crystal; symmetry; system; expt.; method; result
Ni2AuAlSb2; R3m, rhombohedral; -; -; DFT (PBEsol); "lattice constant a 4.161 Å; lattice parameter c 21.04 Å; density 9.238 g/cm³; average nearest-neighbor distance ⟨dNN⟩ 2.535 Å; smallest first-neighbour distance of antimony 2.504 Å; longest Sb bond length in the first coordination shell 2.998 Å"
6H-ZnS; P6_3mc, hexagonal; -; a = 3.82, c = 18.71 Å (6H), density = 4.099 g/cm³ (6H); DFT (PBE); "lattice constant a 3.848 Å; lattice parameter c 18.88 Å; density 4.011 g/cm³; average nearest-neighbor distance ⟨dNN⟩ 2.357 Å; smallest first-neighbour distance of sulfur 2.356 Å; longest S bond length in the first coordination shell 2.361 Å"
TiNiAl2; I4/mmm, tetragonal; -; -; DFT (PBE); "lattice constant a 4.319 Å; lattice parameter c 6.089 Å; density 4.693 g/cm³; average nearest-neighbor distance ⟨dNN⟩ 2.642 Å; smallest first-neighbour distance of titanium 2.642 Å; longest Ti bond length in the first coordination shell 2.642 Å"
La2IrIn8; P4/mmm, tetragonal; +1.2% biaxial strain in the (001) plane; unstrained La2IrIn8 (P4/mmm): a = 4.706, c = 12.312 Å (293 K, diffraction); DFT (r2SCAN); "lattice constant a 4.789 Å; lattice parameter c 12.32 Å; density 8.159 g/cm³; average nearest-neighbor distance ⟨dNN⟩ 3.097 Å; smallest first-neighbour distance of lanthanum 3.316 Å; longest La bond length in the first coordination shell 3.749 Å"
Mo2S2SeTe; P3m1, trigonal; -; -; rev-vdW-DF2; "lattice constant a 3.291 Å; lattice parameter c 12.95 Å; density 6.324 g/cm³; average nearest-neighbor distance ⟨dNN⟩ 2.493 Å"
Pt3TeSe5; P3m1, trigonal; -; -; PBE+D3(BJ); "lattice constant a 3.824 Å; lattice parameter c 14.49 Å; density 10.02 g/cm³; average nearest-neighbor distance ⟨dNN⟩ 2.555 Å"
T1-phase NaNbO3; -; -; NaNbO3 (orthorhombic, Pbcm): density = 4.55 g/cm³; DFT (PBEsol); "lattice constant a 7.721 Å; lattice parameter b 7.806 Å; lattice parameter c 7.812 Å; density 4.624 g/cm³; average nearest-neighbor distance ⟨dNN⟩ 2.074 Å; smallest first-neighbour distance of niobium 1.978 Å"
BaCa2PbO; P4/mmm, tetragonal; -; -; DFT (PBE); "lattice constant a 5.035 Å; lattice parameter c 5.356 Å; density 5.390 g/cm³; average nearest-neighbor distance ⟨dNN⟩ 2.758 Å"
In3PAsSb; Cm, monoclinic; -; -; DFT (PBE); "lattice constant a 14.65 Å; lattice parameter b 4.429 Å; lattice parameter c 12.50 Å; density 5.169 g/cm³; average nearest-neighbor distance ⟨dNN⟩ 2.661 Å; lattice parameter β (conventional cell) 115.1 deg"
ZrTiSi4; F222, orthorhombic; -; -; DFT (PBE); "lattice constant a 4.972 Å; lattice parameter b 8.512 Å; lattice parameter c 8.794 Å; density 4.487 g/cm³; average nearest-neighbor distance ⟨dNN⟩ 2.607 Å"
CaCdSn2O6; R3; -; -; DFT (PBE); "lattice constant a 5.555 Å; lattice parameter c 15.45 Å; density 5.863 g/cm³; average nearest-neighbor distance ⟨dNN⟩ 2.123 Å"
Ni2PAs; P-6m2, hexagonal; +3% biaxial strain in the (0001) plane; -; DFT (PBEsol); "lattice constant a 3.602 Å; lattice parameter c 4.791 Å; density 6.889 g/cm³; average nearest-neighbor distance ⟨dNN⟩ 2.367 Å; smallest first-neighbour distance of nickel 2.334 Å; longest Ni bond length in the first coordination shell 2.457 Å"
anatase TiO2; -; -0.75% uniaxial strain along [001]; unstrained TiO2 (anatase, I41/amd): a = 3.784, c = 9.515 Å, density = 3.9 g/cm³ (theoretical density); DFT (PBE); "lattice constant a 3.811 Å; lattice parameter c 9.639 Å; density 3.789 g/cm³; average nearest-neighbor distance ⟨dNN⟩ 1.949 Å; smallest first-neighbour distance of titanium 1.949 Å; longest Ti bond length in the first coordination shell 1.999 Å"
Na8CrO6; P6_3cm, hexagonal; -; -; PBE+U; "lattice constant a 6.368 Å; lattice parameter c 12.75 Å"
Sr2Cu2VF12; P-1, triclinic; -; -; PBE+U; "lattice constant a 4.930 Å; lattice parameter b 6.349 Å; lattice parameter c 8.894 Å"
trigonal Te; P3121; -0.8% biaxial strain in the (0001) plane; "unstrained Te (P3121): density = 6.232 g/cm³ (298 K); unstrained Te (trigonal (A8), P3121): a = 4.457, c = 5.927 Å"; PBE+D3(BJ); "lattice constant a 4.263 Å; lattice parameter c 5.992 Å; density 6.740 g/cm³; average nearest-neighbor distance ⟨dNN⟩ 2.911 Å; smallest first-neighbour distance of tellurium 2.911 Å; longest Te bond length in the first coordination shell 2.911 Å"
4H-SiC; -; at 9 GPa; SiC (4H, P63mc) at ambient pressure: a = 3.073, c = 10.05 Å, density = 3.2 g/cm³; DFT (PBEsol); "lattice constant a 3.039 Å; lattice parameter c 9.948 Å; density 3.346 g/cm³; average nearest-neighbor distance ⟨dNN⟩ 1.861 Å; smallest first-neighbour distance of silicon 1.860 Å; longest Si bond length in the first coordination shell 1.870 Å"
α-SnCN2H5I3; Amm2, orthorhombic; -; a = 6.329, b = 8.955, c = 8.946 Å (340 K, diffraction, on the paper's own axes); DFT (PBEsol); "lattice constant a 6.392 Å; lattice parameter b 8.707 Å; lattice parameter c 8.832 Å; density 3.679 g/cm³; average nearest-neighbor distance ⟨dNN⟩ 1.700 Å"
WSSe; -; isolated sheet; -; DFT (r2SCAN); "lattice constant a 3.248 Å; lattice parameter b 5.614 Å; average nearest-neighbor distance ⟨dNN⟩ 2.448 Å; z_max − z_min of the atomic positions 3.429 Å; smallest first-neighbour distance of sulfur 2.403 Å; longest S bond length in the first coordination shell 2.409 Å"
alpha-Si3N4; P31c, trigonal; -0.5% biaxial strain in the (11-20) plane; unstrained Si3N4 (α, P31c): a = 7.765, c = 5.622 Å, density = 3.2 g/cm³ (300 K); DFT (PBEsol); "lattice constant a 7.749 Å; lattice parameter c 5.605 Å; density 3.183 g/cm³; average nearest-neighbor distance ⟨dNN⟩ 1.728 Å; smallest first-neighbour distance of nitrogen 1.720 Å; longest N bond length in the first coordination shell 1.749 Å"
SnPbO2; P4mm, tetragonal; -; -; PBE+D3(BJ); "lattice constant a 3.919 Å; lattice parameter c 4.858 Å; density 7.966 g/cm³; average nearest-neighbor distance ⟨dNN⟩ 2.256 Å; smallest first-neighbour distance of tin 2.221 Å; longest Sn bond length in the first coordination shell 2.221 Å"
AuGaOTe; R3m; at 2 GPa; -; DFT-LDA; "lattice constant a 3.040 Å; lattice parameter c 25.80 Å; density 9.899 g/cm³; average nearest-neighbor distance ⟨dNN⟩ 2.457 Å"
RuCuAl2; Cmme, orthorhombic; -; -; DFT (r2SCAN); "lattice constant a 5.069 Å; lattice parameter b 8.139 Å; lattice parameter c 5.112 Å; density 6.883 g/cm³; average nearest-neighbor distance ⟨dNN⟩ 2.538 Å; smallest first-neighbour distance of copper 2.535 Å"
RuSeTe; Pmn2_1, orthorhombic; -; -; DFT (PBE); "lattice constant a 3.939 Å; lattice parameter b 5.128 Å; lattice parameter c 6.249 Å; density 8.093 g/cm³; average nearest-neighbor distance ⟨dNN⟩ 2.551 Å"